{"formula": "monoclinic Cs₃GaP₂", "sg": "P2₁/c", "xc": "r²SCANh", "calculated largest gap near EF [eV]": 1.809, "calculated occupied-unoccupied gap [eV]": 1.809}
{"formula": "ZnMoO4", "case": "Cd substituting for Zn in a sheet, 1 in 6", "xc": "HSE", "calculated largest gap near EF [eV]": 4.448, "calculated occupied-unoccupied gap [eV]": 4.448}
{"formula": "monoclinic SrInClBr₂", "sg": "P2₁/m", "case": "neutral Cl monovacancy (V_Cl), supercell of 30 atoms", "xc": "HISS", "remark": "doubtful: a label or description may not fit the structure that was computed", "calculated largest gap near EF [eV]": 2.005, "calculated occupied-unoccupied gap [eV]": 1.007, "largest atomic spin magnetic moment [μB]": 0.162}
{"formula": "orthorhombic LaYSc₂O₆", "sg": "Pmn2₁", "case": "neutral La monovacancy (V_La), supercell of 40 atoms", "xc": "r²SCAN", "calculated largest gap near EF [eV]": 4.176, "calculated occupied-unoccupied gap [eV]": 0.332}
{"formula": "CaAl2As2", "sg": "R-3m", "xc": "r²SCAN+D4", "calculated largest gap near EF [eV]": 0.493, "calculated occupied-unoccupied gap [eV]": 0.493}
{"formula": "trigonal InSiTe₃", "sg": "P3̄1m", "xc": "vdW-DF", "calculated largest gap near EF [eV]": 0.450, "calculated occupied-unoccupied gap [eV]": 0.450}
{"formula": "orthorhombic Ga₇AlAs₈", "sg": "Fmm2", "case": "Ti substituting for Ga (Ti_Ga) (site 1 of 3), 1 out of 21", "xc": "HSE", "calculated largest gap near EF [eV]": 1.559, "calculated occupied-unoccupied gap [eV]": 1.559, "total spin magnetic moment of the cell [μB]": 1, "largest atomic spin magnetic moment [μB]": 0.867}
{"formula": "SnGe2Si4", "sg": "Cm", "case": "Bi substituting for Sn (next to 4 Si), 1 in 6", "xc": "HSE", "calculated largest gap near EF [eV]": 0.316, "calculated occupied-unoccupied gap [eV]": 0.000}
{"formula": "trigonal GeSi₅C₅Sn", "sg": "P3", "case": "As substituting for C (As_C) (site 2 of 3), 1 out of 30", "xc": "HSE", "calculated largest gap near EF [eV]": 2.195, "calculated occupied-unoccupied gap [eV]": 0.000}
{"formula": "orthorhombic MgSnPAs", "sg": "I2₁2₁2₁", "case": "Ge substituting for As (Ge_As), 1 out of 8", "xc": "HSE", "remark": "doubtful", "calculated largest gap near EF [eV]": 0.604}
{"formula": "Hf2ZrSnSe8", "sg": "P3m1", "xc": "SCAN", "calculated largest gap near EF [eV]": 0.655, "calculated occupied-unoccupied gap [eV]": 0.655}
{"formula": "Gd2Si2O7", "sg": "C2/m", "xc": "r²SCAN", "calculated largest gap near EF [eV]": 4.932, "calculated occupied-unoccupied gap [eV]": 4.932}
{"formula": "hexagonal Mg₃BN₃", "sg": "P6₃/mmc", "case": "P substituting for N (P_N) (5-fold site), 1 out of 24", "xc": "r²SCAN-L", "calculated largest gap near EF [eV]": 0.991, "calculated occupied-unoccupied gap [eV]": 0.991}
{"formula": "RaMnTeO6", "sg": "P312", "case": "neutral Ra interstitial, 27-atom cell", "xc": "HSE", "calculated largest gap near EF [eV]": 2.222, "calculated occupied-unoccupied gap [eV]": 0.298, "total spin magnetic moment of the cell [μB]": 7, "largest atomic spin magnetic moment [μB]": 2.507}
{"formula": "orthorhombic CuAlSeTe", "sg": "I2₁2₁2₁", "xc": "PBEsol+D3", "calculated largest gap near EF [eV]": 0.731, "calculated occupied-unoccupied gap [eV]": 0.731}
{"formula": "hexagonal GeSb₄Te₇", "sg": "P3̄m1", "case": "Cu substituting for Sb (Cu_Sb) (site 2 of 2), 1 out of 12", "xc": "HSE", "calculated largest gap near EF [eV]": 0.554, "calculated occupied-unoccupied gap [eV]": 0.000, "experimental value": "GeSb4Te7 (amorphous): optical gap = 0.5 eV (film, optical transmission)"}
{"formula": "orthorhombic In₄Ga₃P₆As", "sg": "Imm2", "case": "neutral P monovacancy (V_P) (site 3 of 6), supercell of 28 atoms", "xc": "r²SCAN+D3(BJ)", "calculated largest gap near EF [eV]": 0.508, "calculated occupied-unoccupied gap [eV]": 0.000}
{"formula": "orthorhombic BaScCuTe₃", "sg": "Cmcm", "case": "neutral H interstitial defect (Hᵢ), supercell of 36 atoms", "xc": "HSE", "calculated largest gap near EF [eV]": 0.815, "calculated occupied-unoccupied gap [eV]": 0.000}
{"formula": "rhombohedral In₂Ga₃Al₂P₇", "sg": "R3m", "case": "Tl substituting for In (Tl_In) (site 1 of 2), with 25% thallium", "xc": "r²SCAN50", "calculated largest gap near EF [eV]": 3.863, "calculated occupied-unoccupied gap [eV]": 3.863}
{"formula": "orthorhombic Fr₂GeP₂", "sg": "Ibam", "case": "neutral native Ge interstitial (Geᵢ), supercell of 30 atoms", "xc": "r²SCAN+D3(BJ)-ATM", "calculated largest gap near EF [eV]": 0.883, "calculated occupied-unoccupied gap [eV]": 0.883}
{"formula": "KLa2TaO6", "sg": "R3", "xc": "HSE", "calculated largest gap near EF [eV]": 5.220, "calculated occupied-unoccupied gap [eV]": 5.220}
{"formula": "monoclinic InAl₂BP₄", "sg": "Cm", "case": "neutral Al on the B site (Al_B), supercell of 32 atoms", "xc": "DFT-LDA", "calculated largest gap near EF [eV]": 0.552, "calculated occupied-unoccupied gap [eV]": 0.552}
{"formula": "monoclinic PbCd₃Se₂Te₂", "sg": "Cm", "case": "Bi substituting for Te (Bi_Te) (next to 4 Cd), 1 out of 8", "xc": "HSE", "remark": "doubtful: the k-mesh, or the interpolation on it, may be too coarse", "calculated largest gap near EF [eV]": 1.043}
{"formula": "tetragonal MgBeSi₂P₄", "sg": "I4̄", "case": "Sb substituting for Si (Sb_Si) (site 2 of 2), 1 out of 10", "xc": "DFT-LDA", "calculated largest gap near EF [eV]": 1.035, "calculated occupied-unoccupied gap [eV]": 0.000}
{"formula": "orthorhombic CdS", "sg": "Pmmn", "xc": "sX-LDA", "calculated largest gap near EF [eV]": 1.748, "calculated occupied-unoccupied gap [eV]": 1.748, "experimental value": "CdS (P63mc): band gap = 2.42 eV"}
{"formula": "Na3MoCl6", "sg": "P-31c", "case": "neutral Na vacancy (site 1 of 2), 40-atom cell", "xc": "GGA-PBEsol", "calculated largest gap near EF [eV]": 1.032, "calculated occupied-unoccupied gap [eV]": 0.000}
{"formula": "trigonal Na₂LiRhH₆", "sg": "P3̄m1", "xc": "TASK", "calculated largest gap near EF [eV]": 4.248, "calculated occupied-unoccupied gap [eV]": 4.248}
{"formula": "karrooite (MgTi₂O₅)", "xc": "LC-ωPBE", "calculated largest gap near EF [eV]": 10.19, "calculated occupied-unoccupied gap [eV]": 10.19, "experimental value": "band gap = 3.4 eV (pseudobrookite)"}
{"formula": "orthorhombic GaAl₃PAs₃", "sg": "Pmm2", "case": "In substituting for Ga (In_Ga), 1 out of 4", "xc": "evGW0@r²SCAN", "calculated largest gap near EF [eV]": 1.754, "calculated occupied-unoccupied gap [eV]": 1.754}
{"formula": "cubic Rb₂CaCdF₆", "sg": "Fm3̄m", "case": "neutral Cd monovacancy (V_Cd), supercell of 40 atoms", "xc": "HSE", "calculated largest gap near EF [eV]": 4.966, "calculated occupied-unoccupied gap [eV]": 1.422, "total spin magnetic moment of the cell [μB]": 2, "largest atomic spin magnetic moment [μB]": 0.302}
{"formula": "SnGeSSe3", "sg": "P3m1", "case": "neutral Se vacancy (site 1 of 6), 36-atom cell", "xc": "HSE06+D3(BJ)", "calculated largest gap near EF [eV]": 0.570, "calculated occupied-unoccupied gap [eV]": 0.570}
{"formula": "orthorhombic Y₂Sc₅GaN₈", "sg": "C222", "xc": "HISS", "calculated largest gap near EF [eV]": 1.950, "calculated occupied-unoccupied gap [eV]": 1.950}